* CClF<sub>3</sub> (Cmc2<sub>1</sub>): LDA calculated lowest direct band-gap energy E<sub>dir</sub> 6.654 eV
* antiperovskite Co<sub>4</sub>N: PBEsol density of electronic states g(E) within roughly 0.2 eV on either side of the Fermi level 1.348 states/eV per atom, spin polarisation near the Fermi level -78.79 %, highest spin moment of any atom 1.899 μB, magnetocrystalline anisotropy K per atom (K > 0 for an easy axis) 0.000 meV/atom, MAE per unit volume (positive for easy-axis anisotropy) 0.000 MJ/m³, m<sub>L</sub> (most magnetic element) 0.064 μB; vs experimental value: Co4N (Pm-3m): ordered moment = 1.48 μB (film, for Co, 300 K, XMCD)
* ordered GaSe<sub>0.75</sub>S<sub>0.25</sub> (Cm), Cm atomic arrangement with 44% mixed pairs: HSE06+D3 V/N 24 Å³/atom
* ordered MgMnS<sub>1.5</sub>Se<sub>0.5</sub> (R3m), fixed Mg<sub>2</sub>Cd<sub>2</sub>S<sub>3</sub>Se cell: TASK highest spin moment of any atom 4.581 μB
* CsKInBi (R3m), at 0.5 GPa: HSE06 CBM effective mass 0.41 m_0
* HgBe<sub>2</sub>Te<sub>3</sub> (Imm2): SG4 lowest zone-center optical phonon frequency (negative if imaginary) 36.61 cm⁻¹
* CH<sub>3</sub>SiNO (Pnma), (001)-plane biaxial strain: -2%: HSE06+D3 V/N 13 Å³/atom
* La<sub>2</sub>TiAlSe<sub>6</sub> (Fm-3m): AM05 calculated E<sub>g</sub> 0.0 eV
* SnWSSe<sub>3</sub> (Pm): rVV10 E<sub>form</sub> -0.3 eV atom⁻¹
* Rb2LiNiF6 (Fm-3m), spins alternating (001) planes: HSE06 (remark: doubtful: the cells may differ in a second way, such as a distortion that only some of them made, so their differences needn't come from the stated change) calculated E<sub>g</sub> 2.6 eV
* ThTlCuSe3 (Cmcm): BEEF-vdW (remark: doubtful: it includes the strain energy of another functional's geometry) E<sub>form</sub> -1.1 eV atom⁻¹
* TlC<sub>4</sub>O<sub>2</sub>F<sub>2</sub> (P-1), +0.75% uniaxial strain parallel to [010]: r2SCAN CBM effective mass 1.15 m_0
* ordered AgIn<sub>0.5</sub>Ga<sub>0.5</sub>Se<sub>2</sub> (P-3m1): LDA density of electronic states g(E) within roughly 0.2 eV on either side of the Fermi level 0.098 states/eV per atom
* CrGa2TeO8 (Cmmm), +1.2% isotropic strain within the (001) plane: r2SCAN net magnetization 0.2 μ_B/atom
* CuAu-type NbIr, +2% uniaxial strain parallel to [001]: SCAN V/N 16 Å³/atom; vs experimental value: unstrained NbIr (P4/mmm): volume = 15.67 Å³/atom (diffraction)
* LaClAt<sub>2</sub> (R3m): r²SCAN+D3(BJ) V/N 40 Å³/atom
* MgHfBi (P4/nmm): LAK E<sub>form</sub> -0.1 eV atom⁻¹
* Pb<sub>7</sub>SnTe<sub>8</sub> (Fm-3m): SOGGA ν<sub>H</sub> 0.248, longitudinal sound speed in the polycrystalline material 3.206 km s⁻¹, speed of sound (shear waves, polycrystal) 1.857 km s⁻¹, Debye characteristic temperature from elastic data 192.1 K
* ordered In<sub>0.25</sub>Al<sub>0.75</sub>As<sub>0.875</sub>Sb<sub>0.125</sub> (P3m1): r2SCAN V/N 25 Å³/atom
* RaPtCl6 (R-3m): r2SCAN bulk modulus B<sub>0</sub> 25 GPa
* Pb8S5SeTe2 (P2/m): SOGGA11 V/N 28 Å³/atom
* RuNiPtTi (F-43m): LDA (remark: doubtful: it includes the strain energy of another functional's geometry) E<sub>form</sub> -0.2 eV atom⁻¹
* CsSrBi (P4/nmm), under 3 GPa pressure: PBEsol CBM effective mass 0.18 m_0
* TiZr<sub>2</sub>S<sub>5</sub>Se (Cm), (001)-plane biaxial strain: -2.25%: rev-vdW-DF2 (remark: doubtful: the gap is so narrow that the bands may be crossed or inverted) calculated E<sub>g</sub> 0.1 eV